DFT results

Cs2Sb (Pnma), geometry: r2SCAN-rVV10; PBE0; calculated E_g (direct) 1.63 eV
wurtzite InN (P63mc); PBEsol; bulk modulus B_0 136 GPa; vs measured: bulk modulus 140 GPa (wurtzite, 300 K, adiabatic, derived from measured elastic constants)
CsCl-type ScPd; LDA; average volume per atom 16.8 Å3/atom; vs measured: volume 17.69 Å³/atom (diffraction)
BaLa2In2S7 (Pbam); vdW-DF3-opt2; E_form -1.66 eV per atom
Sc5Pb3 (P63/mcm); LDA; lattice constant a 8.353 Å; unit cell dimension c 6.027 Å; vs measured: a = 8.467, c = 6.158 Å (diffraction)
orthorhombic CoP; r2SCAN+rVV10; E_form -0.53 eV per atom; vs measured: formation enthalpy -125.6 kJ/mol (298 K, relative to white phosphorus)
NaCeP2Se6 (P21/c); revTPSS; magnetic moment 0.10 μB per atom
rutile-type MnF2; rev-vdW-DF2; μ_spin(Mn) 4.14 μ_B; vs measured: ordered moment 5 μB (rutile, for Mn)
Pb2MnO4 (P-421c); revPBE; average volume per atom 16.4 Å3/atom; vs measured: volume 14.98 Å³/atom (diffraction)
A15 Nb3Ge; r2SCAN; magnetic moment 0.14 μB per atom
Mg3Sb2 (P-3m1); r2SCAN; average volume per atom 26.2 Å3/atom; vs measured: volume 26.18 Å³/atom (diffraction)
MnNi (P4/mmm); rev-vdW-DF2; lattice constant a 2.526 Å; unit cell dimension c 3.568 Å; vs measured: a = 2.61, c = 3.49 Å (diffraction)